KAu2I3 (C2/m, No. 12) | r2SCAN+rVV10 | shear modulus G: 3 GPa | modulus of elasticity: 10 GPa
FeP2S2 (P21/c) | r2SCAN | magnetic moment per atom: 0.00 μB/atom
MnThO3 (Pnma, No. 62) | r2SCAN+U | magnetic moment per atom: 0.00 μB/atom
Sc2In (P63/mmc, No. 194) | r2SCAN | magnetic moment per atom: 0.31 μB/atom
TiPd2 (I4/mmm, No. 139) | r2SCAN | mass density: 9.48 g/cm³ | decomposition energy (negative if stable): -6 meV per atom | atomisation energy per atom: 4.94 eV per atom | DOS at the Fermi level: 0.65 per eV per atom
BaCo2O4 (Cmc21, No. 36) | HSE06 | V/N: 15.2 Å³/atom
Na2ZrGe2O7 (C2/c, No. 15) | PBEsol | mass density: 4.22 g/cm³
NiCoF6 (R-3, No. 148), element: Li | r2SCAN+U | mean binding energy of lithium in the interstices: 6.02 eV per atom | average Li intercalation voltage: 6.02 V | volumetric swelling on lithium uptake: 13.8 % | lithium uptake in atoms per formula unit: 1 | ΔE vs. competing phases (Li-filled host): 35 meV per atom
La3CoO (P-3m1, No. 164) | r2SCAN | theoretical bandgap energy: 0.00 eV
ScWF6 (Fm-3m) | HSE06 | theoretical bandgap energy: 3.10 eV
MgIr3 (P63/mmc, No. 194) | PBE | V/N: 14.8 Å³/atom
Li2BaTe2 (P-3m1) | HSE06 | theoretical bandgap energy: 2.87 eV
MnCrGeO6 (P42nm, No. 102) | r2SCAN+U | V/N: 9.3 Å³/atom
Cs2ScInBr6 (Fm-3m, No. 225) | HSE06 | theoretical bandgap energy: 3.02 eV
Rb2MgCrCl6 (Cmmm, No. 65) | r2SCAN+rVV10 (remark: the magnetic order is undecided) | maximum magnetic moment on an individual atom: 3.43 Bohr magnetons | net magnetization: 0.19 T | absolute DOS spin polarization at E_F: 100 % | energy of the lowest non-ferromagnetic order relative to the ferromagnetic state: 2.4 meV per magnetic atom
hafnium(IV) selenide (P63mc, No. 186) | PBE | V/N: 29.6 Å³/atom
LiMnF4 (P21/c, No. 14), double counting: following, kelvin: 600 | PBEsol+DMFT at 600 K | smaller of the magnetic-ion shares of the valence and conduction band edge states in DMFT, taken as 0 when no gap exists or a wide band sets it: 79 %
gillespite-type BaCrSi4O10 | r2SCAN+U | V/N: 14.4 Å³/atom [expt.: volume 14.23 Å³/atom (diffraction)]
cobalt dichloride (Fd-3m, No. 227) | r2SCAN+rVV10 | mass density: 3.52 g/cm³ | decomposition energy (negative if stable): 16 meV per atom | atomisation energy per atom: 3.60 eV per atom [expt.: CoCl2 (R-3m): density 3.37 g/cm³ (298 K), cohesive energy 3.47 eV per atom]
YPdZn2 (Cmcm, No. 63) | r2SCAN | magnetic moment per atom: 0.00 μB/atom
YAuGe (P63mc, No. 186) | r2SCAN | V/N: 20.9 Å³/atom [expt.: volume 20.52 Å³/atom (diffraction)]
MnFeF5 (Cc, No. 9) | r2SCAN+U | magnetic moment per atom: 0.00 μB/atom
Sr7V2H2O9 (Immm, No. 71) | r2SCAN | V/N: 14.3 Å³/atom
Bi2AlCrO6 (Pc, No. 7) | r2SCAN+U | maximum magnetic moment on an individual atom: 2.38 Bohr magnetons | energy of the lowest non-ferromagnetic order relative to the ferromagnetic state: -13 meV per magnetic atom
MnNi3H2 (P4/mmm, No. 123) | r2SCAN | maximum magnetic moment on an individual atom: 3.33 Bohr magnetons | net magnetization: 1.20 T | absolute DOS spin polarization at E_F: 16 % | energy of the lowest non-ferromagnetic order relative to the ferromagnetic state: 49.5 meV per magnetic atom
Ti3WC4 (Pm-3m, No. 221) | r2SCAN | mass density: 7.71 g/cm³ | atomisation energy per atom: 7.34 eV per atom | DOS at the Fermi level: 0.30 per eV per atom
Sc4(SO3)(SO4)5 (P1, No. 1) | r2SCAN | magnetic moment per atom: 0.00 μB/atom
Rb2BeF4 (Pnma) | DD-r2SCANH with spin-orbit coupling | theoretical bandgap energy: 13.06 eV
ZrPtBe2 (Fm-3m, No. 225) | r2SCAN | V/N: 13.0 Å³/atom
RbTl4Cl5 (Pmn21) | r2SCAN+rVV10 | E_form: -1.39 eV per atom
K2PbO2F2 (I4/mmm, No. 139) | r2SCAN | mass density: 4.92 g/cm³ | decomposition energy (negative if stable): 81 meV per atom | atomisation energy per atom: 3.71 eV per atom | DOS at the Fermi level: 0.09 per eV per atom
inverse spinel cobalt ferrite (Imma, No. 74) | r2SCAN+rVV10 | mass density: 5.46 g/cm³ | atomisation energy per atom: 5.33 eV per atom [expt.: CoFe2O4 (Fd-3m): density 5300 kg/m³ (literature input to plate model)]